## zincblende SnC [F$\bar{4}$3m], (1 1 0) facet, hydrogen-terminated film, 8.9 Å thick
HSE06+D3(BJ) results
calculated band gap: 2.56 eV

## hexagonal YSi$_{2}$, (11$\bar{2}$0) facet, 8.1 Å thin film
WC results
calculated band gap: 0.00 eV
experiment: bulk YSi2 (phase not stated): band gap = 0 eV (metallic, no gap)

## Mg$_{3}$P$_{2}$ [P$\bar{3}$m1]
LAK results
calculated band gap: 1.90 eV
experiment: Mg3P2 (Ia-3): band gap = 1.6 eV (approximate value)

## rocksalt BaS [Fm$\bar{3}$m]
PBEsol+D3(BJ) results
calculated band gap: 1.97 eV
experiment: band gap = 3.81 eV (an indirect gap, at an unstated temperature)

## monoclinic ZrO$_{2}$, (0 0 1) facet, 10.6 Å thin film
HSE06@PBE results
calculated band gap: 5.83 eV
experiment: bulk ZrO2 (monoclinic, P21/c): band gap = 5.83 eV (direct)

## La$_{2}$FeCoSi$_{2}$ [P$\bar{4}$m2]
GGA-PBEsol results
calculated band gap: 0.00 eV

## rutile-type CaBr2 [P42/mnm], (001) surface, 4.4 Å film
HSE results
calculated band gap: 5.86 eV

## rhombohedral Bi [R$\bar{3}$m], (0001) facet, 7.8 Å thin film
revPBE results
calculated band gap: 0.00 eV
experiment: bulk Bi (R-3m): smallest direct gap = 0.01 eV (semimetal, gap at L point, approximate)

## Ba$_{2}$HgBi$_{2}$ [Ibam]
PBE+D3 results
calculated band gap: 0.00 eV

## ordered Ba$_{0.5}$Sr$_{0.5}$Hf$_{0.5}$Zr$_{0.5}$O$_{3}$ [F$\bar{4}$3m]
RPBE results
calculated band gap: 3.43 eV

## CoFe [P$\bar{6}$m2], (11$\bar{2}$0) facet, 8.7 Å thin film
GGA-PBEsol results
calculated band gap: 0.00 eV
experiment: bulk CoFe (phase not stated): band gap = 0 eV (metallic, no gap)

## ordered In$_{0.5}$Ga$_{0.5}$As$_{0.5}$Sb$_{0.5}$ [Pmm2], (1 0 0) facet, 10.9 Å thin film
HSEsol results
calculated band gap: 1.02 eV

## Sb$_{2}$SeTe$_{2}$ [R3m]
r2SCAN+rVV10 results
calculated band gap: 0.20 eV
experiment: Sb2SeTe2 (R-3m): band gap = 0.34 eV (296 K, optical transmission)

## CuTe [Fm$\bar{3}$m], (1 1 0) facet, 7.6 Å thin film
GGA-PBEsol results
calculated band gap: 0.00 eV

## ScFeCl$_{6}$, atomically thin sheet
PBE+U results
calculated band gap: 2.22 eV

## YScAl2N4 [P1]
GGA-PBEsol results
calculated band gap: 0.93 eV

## ordered Cd$_{0.5}$Zn$_{0.5}$Se [Pmc2$_{1}$]
HSE06@PBE results
calculated band gap: 1.79 eV
experiment: Cd0.5Zn0.5Se (alloy, F-43m): band gap = 2.1 eV (experimental value quoted from Adachi's 2009 compilation)

## NiFe, (101)-cut slab, thickness ≈ 10 Å, indexed as {111} in the underlying cubic cell, Mn substituted for the outermost Fe
GGA-PBEsol results
calculated band gap: 0.00 eV

## RuIr [P$\bar{6}$m2], (11$\bar{2}$0) facet, 8.1 Å thin film
PW91 results
calculated band gap: 0.00 eV

## phenacite-type Ge$_{3}$N$_{4}$, (0001) facet, 7.8 Å thin film
PBEsol+D3(BJ) results
calculated band gap: 0.62 eV

## InSbSTe$_{2}$ [R3m], atomically thin sheet, number of layers: 3
HSE06@PBE results
calculated band gap: 0.82 eV

## AlInGaAs$_{3}$ [Cc]
HSE results
calculated band gap: 1.48 eV

## PbSi$_{3}$C$_{3}$Sn [Pm]
DFT-LDA results
calculated band gap: 0.00 eV

## GeSb$_{2}$Se$_{4}$ [R3m]
HSE results
remark: doubtful: the step to a band edge, which was taken from another method's bands, may not hold here
calculated band gap: 0.37 eV

## ordered SrZr$_{0.5}$Ti$_{0.5}$O$_{3}$ [Fm$\bar{3}$m]
SCAN results
calculated band gap: 2.89 eV

## Pd, (110)-cut slab, thickness of about 8 Å, with substitution of the outermost Pd by Ag
GGA-PBEsol results
calculated band gap: 0.00 eV

## RbAlF$_{4}$ [P4/mbm]
PBE0 results
calculated band gap: 10.17 eV

## TlGaSeTe [P4/mbm], (1 0 0) facet, 4.2 Å thin film
HSE06@PBE results
calculated band gap: 1.43 eV

## BaNbSbO6 [P312]
HSE06@PBE results
calculated band gap: 4.21 eV

## HfGeTi$_{2}$O$_{8}$ [P3]
GLLB-SC results
calculated band gap: 6.08 eV

## TlCl [Fm$\bar{3}$m], (0 0 1) facet, 9.8 Å thin film
PBE0@PBE results
calculated band gap: 4.51 eV
experiment: bulk TlCl (Pm-3m): band gap = 3.2 eV (single crystal, luminescence excitation spectra)

## zincblende GaAs [F$\bar{4}$3m], (1 1 0) facet, 8.0 Å thin film
HSE results
calculated band gap: 1.67 eV
experiment: bulk GaAs (sphalerite, F-43m): band gap = 1.43 eV (at Γ)